Calculated properties

At the DFT (PBEsol) level, Zn_Ge in RuTiGe [P4/nmm] (1 in 8) shows a lattice parameter a of 3.966 Å, a unit-cell edge length c of 6.023 Å, an average bond length at the dopant site (9 nearest neighbors) of 2.691 Å and a relative variation of the volume per atom of 0.447 %.

According to DFT (PBE), Ca2Si3C [R32] has a lattice parameter a of 8.369 Å and a unit-cell edge length c of 10.68 Å.

According to DFT (PBEsol), Mn_Ti (site 2 of 2) in HfTi2CN2 [Imm2] (1 in 10) has a lattice parameter a of 3.085 Å, a lattice parameter b of 4.311 Å, a unit-cell edge length c of 9.267 Å, an average bond length at the dopant site (6 nearest neighbors) of 2.172 Å and a relative variation of the volume per atom of -0.247 %.

At the DFT (PBE) level, P_S in In2S3 (indium(III) sulfide) [R-3c] (1 in 18) shows a lattice parameter a of 6.679 Å, a unit-cell edge length c of 17.97 Å, an average bond length at the dopant site (4 nearest neighbors) of 2.667 Å and a relative variation of the volume per atom of 0.633 %.

At the DFT (PBE) level, Sn2GeSi3N8 [Pm] shows a lattice parameter a of 7.934 Å, a lattice parameter b of 3.121 Å, a unit-cell edge length c of 8.007 Å, a crystal density of 4.749 g/cm^3, a mean nearest-neighbor separation of 1.824 Å and a β (conventional cell) of 116.7 deg.

At the DFT (PBE) level, P_O (site 3 of 4) in MoRe2O9 [Cmmm] (1 in 18) shows a lattice parameter a of 7.361 Å, a lattice parameter b of 12.91 Å, a unit-cell edge length c of 3.975 Å, an average bond length at the dopant site (2 nearest neighbors) of 2.151 Å and a relative variation of the volume per atom of 5.265 %.

At the DFT (PBEsol) level, HgMgSe2 [P3m1] shows a lattice parameter a of 4.291 Å, a unit-cell edge length c of 6.919 Å, a crystal density of 5.761 g/cm^3, a mean nearest-neighbor separation of 2.601 Å and an avg. distance from Se to its 4 NNs of 2.618 Å.

According to DFT (PBEsol), fluorite-type PtGa2 [Fm-3m] has a lattice parameter a of 5.930 Å, a crystal density of 10.66 g/cm^3, a mean nearest-neighbor separation of 2.568 Å and a shortest interatomic distance of 2.568 Å. In experiments on it, a = 5.91 Å (C1 (fluorite or antifluorite type)).

At the r2SCAN meta-GGA level, Ca2PI [R-3m] shows a lattice parameter a of 4.307 Å, a unit-cell edge length c of 22.29 Å, a crystal density of 3.311 g/cm^3, a mean nearest-neighbor separation of 2.991 Å and a shortest interatomic distance of 2.858 Å. As measured, Ca2PI (R-3m) has a = 4.31 Å.

According to r2SCAN meta-GGA, Sb_S in CsCNS [Pnma] (25% Sb) has a lattice parameter a of 8.139 Å, a lattice parameter b of 6.412 Å, a unit-cell edge length c of 8.697 Å, an avg. dopant–NN distance of 2.076 Å and a relative variation of the volume per atom of 6.221 %.

According to DFT (PBEsol), Mg_Cu (next to 3 Ag and 8 Al) in Al6Cu2AgCo [P3m1] (1 in 6) has a lattice parameter a of 4.177 Å, a unit-cell edge length c of 10.12 Å, an average bond length at the dopant site (11 nearest neighbors) of 2.739 Å and a relative variation of the volume per atom of 2.901 %.

According to r2SCAN meta-GGA, ordered Sn0.5Ge0.5 [Imm2] has a lattice parameter a of 4.329 Å, a lattice parameter b of 4.335 Å and a unit-cell edge length c of 30.73 Å.

According to DFT (PBE), Cu substituting for Fe in C15 HfFe2 [Fd-3m] (1 in 16) has a lattice parameter a of 6.989 Å, an average bond length at the dopant site (6 nearest neighbors) of 2.506 Å and a relative variation of the volume per atom of -0.140 %.

At the DFT (PBE) level, P_S (site 4 of 5) in ZnS (zinc sulphide) [Cm] (1 in 15) shows a lattice parameter a of 6.657 Å, a lattice parameter b of 3.843 Å, a unit-cell edge length c of 15.94 Å, an average bond length at the dopant site (4 nearest neighbors) of 2.326 Å and a relative variation of the volume per atom of 0.130 %.

At the PBE+D3(BJ) level, WNbS4 [Pm] shows a lattice parameter a of 5.611 Å, a lattice parameter b of 3.231 Å, a unit-cell edge length c of 6.171 Å, a crystal density of 6.310 g/cm^3, a mean nearest-neighbor separation of 2.417 Å and a β (conventional cell) of 107.7 deg.

According to DFT (PBE), In_Si (next to 5 Si and 5 W) in ordered W0.75Mo0.25Si2 [Pmmm] (1 in 16) has a lattice parameter a of 3.246 Å, a lattice parameter b of 6.502 Å, a unit-cell edge length c of 7.987 Å, an average bond length at the dopant site (10 nearest neighbors) of 2.728 Å and a relative variation of the volume per atom of 2.866 %.

At the DFT (PBE) level, GeSc2Te4 [I-4m2] shows a lattice parameter a of 5.922 Å and a unit-cell edge length c of 11.74 Å.

At the DFT (PBE) level, Cu4AgCo2 [C2/m] shows a lattice parameter a of 11.41 Å, a lattice parameter b of 2.607 Å, a unit-cell edge length c of 6.430 Å, a crystal density of 9.013 g/cm^3, a mean nearest-neighbor separation of 2.483 Å and a β (conventional cell) of 112.4 deg.

At the DFT (PBE) level, Ga_Al (next to 4 Ag and 8 Al) in Al3Ag [P4/mmm] (under -1% of biaxial strain in the (001) plane, 1 in 24) shows a lattice parameter a of 2.860 Å, a unit-cell edge length c of 8.078 Å, an average bond length at the dopant site (12 nearest neighbors) of 2.871 Å and a relative variation of the volume per atom of 0.140 %.

According to DFT (PBE), C_N (next to 6 Hf) in ordered Hf0.75Zr0.25N [Pm-3m] (6.25% C) has a lattice parameter a of 4.557 Å, an average bond length at the dopant site (6 nearest neighbors) of 2.259 Å and a relative variation of the volume per atom of 0.501 %.

According to DFT-LDA, a 2D form of WS2 (tungsten disulfide) has a lattice parameter a of 3.130 Å, a mean nearest-neighbor separation of 2.390 Å, a separation of the outermost nuclei along the surface normal of 3.129 Å and an avg. distance from S to its 3 NNs of 2.390 Å.

At the DFT (PBEsol) level, Ga substituting for Ta in Ta3SiC4 [P-43m] (8.33% Ga) shows a lattice parameter a of 4.697 Å, an average bond length at the dopant site (4 nearest neighbors) of 2.073 Å and a relative variation of the volume per atom of -0.482 %.

At the DFT (PBE) level, Al2GaInO6 [Cm] shows a lattice parameter a of 12.49 Å, a lattice parameter b of 3.095 Å and a unit-cell edge length c of 5.943 Å.

According to DFT (PBE), CsRbCl2 [P4/mmm] (under +2% of biaxial strain in the (001) plane) has a lattice parameter a of 4.185 Å and a unit-cell edge length c of 8.152 Å.

At the DFT (PBEsol) level, P_Si (next to 2 Ge and 2 Si) in ordered Ge0.25Si0.75 [Cmcm] (8.33% P) shows a lattice parameter a of 7.762 Å, a lattice parameter b of 10.95 Å, a unit-cell edge length c of 3.873 Å, an average bond length at the dopant site (4 nearest neighbors) of 2.386 Å and a relative variation of the volume per atom of -0.906 %.

At the r2SCAN meta-GGA level, Sn_Al (next to 6 Al and 6 Cu) in η2-CuAl [C2/m] (20% Sn) shows a lattice parameter a of 12.36 Å, a lattice parameter b of 4.114 Å, a unit-cell edge length c of 7.047 Å, an average bond length at the dopant site (12 nearest neighbors) of 2.811 Å and a relative variation of the volume per atom of 6.605 %.

According to DFT (PBEsol), HfTiGe2Si2 [F222] has a lattice parameter a of 4.989 Å, a lattice parameter b of 8.522 Å, a unit-cell edge length c of 8.847 Å, a crystal density of 7.555 g/cm^3, a mean nearest-neighbor separation of 2.627 Å and a shortest interatomic distance of 2.617 Å.

At the DFT (PBEsol) level, MgGeN2 (magnesium germanium nitride) [P3m1] (under -2.25% of biaxial strain in the (0001) plane (on the ordered crystal's own axes)) shows a lattice parameter a of 3.141 Å and a unit-cell edge length c of 5.423 Å.

According to DFT (PBE), Ag_Pd in PtPdCs4C4 [P-3m1] (1 in 4) has a lattice parameter a of 5.776 Å, a unit-cell edge length c of 10.56 Å, an average bond length at the dopant site (2 nearest neighbors) of 2.029 Å and a relative variation of the volume per atom of 0.909 %.

At the DFT (PBE) level, Zn substituting for Al (11-fold site) in Cu2Al3 [P-3m1] (under +1.6% of biaxial strain in the (0001) plane, 1 in 27) shows a lattice parameter a of 4.209 Å, a unit-cell edge length c of 4.989 Å, an average bond length at the dopant site (11 nearest neighbors) of 2.758 Å and a relative variation of the volume per atom of -0.262 %.

At the rev-vdW-DF2 level, P_Se in ordered GaTe0.5Se0.5 [R3m] (under -1.2% of biaxial strain in the (0001) plane (on the ordered crystal's own axes), 1 in 7) shows a lattice parameter a of 3.913 Å, a unit-cell edge length c of 24.21 Å, an average bond length at the dopant site (3 nearest neighbors) of 2.375 Å and a relative variation of the volume per atom of -2.426 %.

At the DFT (PBE) level, PtBaSi [P2_13] shows a lattice parameter a of 6.723 Å. In the lab, PtBaSi (P213) shows a = 6.639 Å (powder X-ray diffraction).